Simulation summary

Mo6C5 (C2/m, no. 12), (001) in-plane biaxial strain of -0.8% by GGA-PBE => electronic density of states near the Fermi level (within about 0.4 eV) 0.600 states/eV per atom, elastic strain energy 1.565 meV atom⁻¹, average in-plane normal stress (+ tensile, − compressive) -2.663 GPa
Ba4CaZr5O15 (Cmmm, no. 65) by r2SCAN0 => theoretical E_g 5.80 eV
18H-SiC, (11-20) in-plane biaxial strain of +1% by GGA-PBEsol => V/N 10.5 Å³ per atom [measured: unstrained SiC (27-layer polytype, R3m): volume = 10.34 Å³/atom (diffraction)]
ScTe (Fm-3m, no. 225) by GGA-PBE => density 5.588 g/cm^3, average nearest-neighbor distance 2.949 Å, lattice parameter a 5.897 Å, mean distance d_avg of the 6 nearest atoms from the Te site 2.949 Å [measured: ScTe (hexagonal, P63/mmc): density = 5.65 g/cm³ (298 K)]